Simulation summary

Formula & Symmetry & Case & Method & Remark & Result & observed \\
\hline
tetragonal PtCd₈ & I4/mmm & - & PET-OMAD-S (machine-learned potential) & doubtful: the cell is unstable against strain in DFT & bulk modulus B0 83 GPa & - \\
rhombohedral LaInH₆ & R-3m & - & DFT (PBEsol) & - & mean atomic volume 10.3 Å³ per atom & - \\
triclinic C₂₂H₄F₈O₂ & P-1 & at 4 GPa & HSE06+D3(BJ) & - & calculated Eg^dir 2.559 eV & - \\
orthorhombic ordered Ba₀.₂₅Sr₀.₅Ca₀.₂₅S & Cmmm & -2% biaxial strain in the (001) plane & DFT (PBEsol) & - & mean atomic volume 26.2 Å³ per atom & - \\
Sc3InN4 & C2/c & -1.5% biaxial strain in the (001) plane & DFT (PBEsol) & - & hole eff. mass (directional harmonic avg.) 0.597 mₑ; elastic strain energy 7.948 meV/atom; direction-averaged in-plane stress σip (positive for tension) -7.269 GPa & - \\
cubic HgMoF₆ & Fm-3m & - & r2SCAN+rVV10 & doubtful: it includes the strain energy of another functional's geometry & relative total energy (R-3 phase taken as zero) 78.95 meV/atom & - \\
orthorhombic YSn₂ & Cmcm & +2.4% biaxial strain in the (001) plane & r2SCAN meta-GGA & - & first-shell Y bond distance (max.) 3.550 Å; lattice strain perpendicular to the (001) planes -1.717 % & - \\
monoclinic KVS₂O₈ & C2/m & - & DFT (PBEsol) & - & mean atomic volume 13.8 Å³ per atom & - \\
tetragonal GdNi₂P₂ & I4/mmm & +1.6% uniaxial strain along [100], other dimensions held & PBEsol+DMFT & - & long-time d-shell moment in the paramagnet (maximum over sites) 0.035 μB; largest instantaneous d-shell magnetic moment 0.969 μB; mass enhancement m*/m 1.150 & - \\
monoclinic AgCuO₂ & P2₁/c & +1.8% shear strain between [100] and [010] & r2SCAN meta-GGA & - & average nearest-neighbor distance ⟨dNN⟩ 1.932 Å; shortest Cu–neighbor distance in the first coordination shell 1.860 Å; first-shell Cu bond distance (max.) 1.871 Å & - \\
Ba2MnSO6 & P4/mmm & - & r2SCAN+rVV10 & not the ground state & net magnetization 0.36 μB per atom & - \\
chalcopyrite MgSiP₂ & I-42d & +0.5% uniaxial strain along [100] & HSE06 hybrid DFT & - & c-axis lattice parameter 10.13 Å; density ρ 2.288 g cm⁻³; average nearest-neighbor distance ⟨dNN⟩ 2.321 Å; shortest P–neighbor distance in the first coordination shell 2.247 Å; first-shell P bond distance (max.) 2.248 Å; average lateral strain -0.189 % & unstrained MgSiP2 (I-42d): a = 5.72, c = 10.11 Å; unstrained MgSiP2 (chalcopyrite, I-42d): density = 2.29 g/cm³ (from lattice constants) \\
monoclinic C₂₈H₁₄O₆ & P2₁/c & - & SevenNet-0+D3(BJ) (machine-learned potential) & - & mean atomic volume 9.7 Å³ per atom & volume = 10.24 Å³/atom (diffraction) \\
tetragonal VAg₈ & I4/mmm & - & DFT-LDA & doubtful: it includes the strain energy of another functional's geometry & formation enthalpy 0.20 eV atom⁻¹ & - \\
rhombohedral LiSc₄Ir₂ & R-3m & - & DFT-LDA & - & calculated bandgap energy 0.00 eV & - \\
trigonal ZrSb₂O₆F₂ & P-3m1 & - & r2SCAN+D3(BJ) & - & hole eff. mass (directional harmonic avg.) 2.680 mₑ & - \\
orthorhombic CaCu₄P₂ & Cmmm & - & r2SCAN meta-GGA & - & reflectance R at λ = 589 nm 50.24 %; real refractive index (589 nm) 2.564; extinction coefficient at 589 nm 2.812; real refractive index (193 nm) 1.693; extinction coefficient at 193 nm 1.758 & - \\
triclinic AlAsSSe₃ & P1 & +1.6% uniaxial strain along [010] & PET-MAD-S 1.6 (machine-learned potential) & - & elastic strain energy 0.428 meV/atom; σ_uniaxial (tensile > 0) 0.326 GPa & - \\
orthorhombic ordered Ga₀.₆Al₀.₄P₀.₈Sb₀.₂ & Imm2 & +4.5% biaxial strain in the (001) plane, other dimensions held & DFT (PBEsol) & - & CBM effective mass 0.09 mₑ & - \\
Mo3Rh4Ni & Cmm2 & - & DFT (PBEsol) & - & mean density of states in a window of roughly ±0.2 eV centred on EF 1.010 states/eV per atom; arithmetic mean of the Voigt and Reuss shear moduli 111.8 GPa; modulus of elasticity (Hill average) 295.5 GPa; Hill-averaged Poisson ratio 0.321; polycrystalline longitudinal sound velocity 6.110 km s⁻¹; S-wave velocity of the polycrystalline material 3.139 km s⁻¹ & - \\
orthorhombic Pt₄P₂O₉ & Pnma & - & TM & doubtful: it includes the strain energy of another functional's geometry & formation enthalpy -0.95 eV atom⁻¹ & - \\
NaFeP & P4/nmm & at 3 GPa & DFT-LDA & - & mean density of states in a window of roughly ±0.2 eV centred on EF 0.413 states/eV per atom & - \\
tetragonal AgHg₂GaS₄ & I-42m & - & DFT (PBEsol) & - & arithmetic mean of the Voigt and Reuss shear moduli 17.90 GPa; modulus of elasticity (Hill average) 49.26 GPa; second-order elastic constant C11 81.11 GPa; second-order elastic constant C12 59.65 GPa; second-order elastic constant C13 58.89 GPa; second-order elastic constant C33 77.54 GPa & - \\
tetragonal Pb₃Sn₂Se₅ & I4/mmm & -0.5% biaxial strain in the (001) plane & vdW-DF2 & - & calculated bandgap energy 0.30 eV & - \\
Pt3Au2Ga2 & R-3m & - & BEEF-vdW & - & mean density of states in a window of roughly ±0.2 eV centred on EF 0.421 states/eV per atom & - \\
tetragonal AgAuGa₂Se₄ & I-4 & - & r2SCAN meta-GGA & - & formation enthalpy -0.46 eV atom⁻¹ & - \\
monoclinic Ti₃Al₇ & C2/m & - & SG4 & - & mean atomic volume 15.6 Å³ per atom & - \\
monoclinic HfTi₂PdNi₃P₄ & Pm & at 4 GPa & r2SCAN meta-GGA & - & mean atomic volume 13.8 Å³ per atom & - \\
monoclinic GeTiO₄ & C2 & on the lattice of GeSiO4 & DFT (PBEsol) & - & average of the 4 shortest interatomic distances from the Ti site 1.803 Å & - \\
Nb3Cr & P4/mmm & - & optB88-vdW & - & calculated bandgap energy 0.00 eV & - \\
K2NiF4-type Ca₂GeO₄ & - & +1.5% biaxial strain in the (100) plane & SCAN & - & strong-absorption onset (α = 10 μm⁻¹) 5.007 eV; reflectance R at λ = 589 nm 10.58 %; real refractive index (589 nm) 1.964; extinction coefficient at 589 nm 0.000; real refractive index (193 nm) 2.565; extinction coefficient at 193 nm 0.450 & - \\
orthorhombic Cu₂CdGeS₂Te₂ & Ama2 & +0.8% biaxial strain in the (100) plane & r2SCAN meta-GGA & - & mean atomic volume 24.3 Å³ per atom & - \\